Simulation summary

| crystal | symmetry | case | method | remark | result | measured |
|---|---|---|---|---|---|---|
| Br9 C7 N1 | Fdd2 | - | HSE06+D3(BJ) | doubtful: it includes the strain energy of another functional's geometry | formation enthalpy 0.10 eV atom⁻¹ | - |
| Pd2Ga | I4/mcm | - | r2SCAN meta-GGA | - | average volume per atom 15.0 Å^3/atom | Pd2Ga (Pnma): volume = 14.54 Å³/atom (diffraction) |
| Ba2 Fe1 O6 Sc1 | P4/mmm | 120° spiral spin structure | BLYP | doubtful | total energy with respect to the ferromagnetically initialised state 58.23 meV per Fe atom | - |
| Ag1 Al1 S4 Si1 | I-4 | - | HSE06 hybrid DFT | - | calculated minimum direct band gap 4.326 eV; harmonic average of the effective mass of holes over crystal directions 1.444 mₑ | - |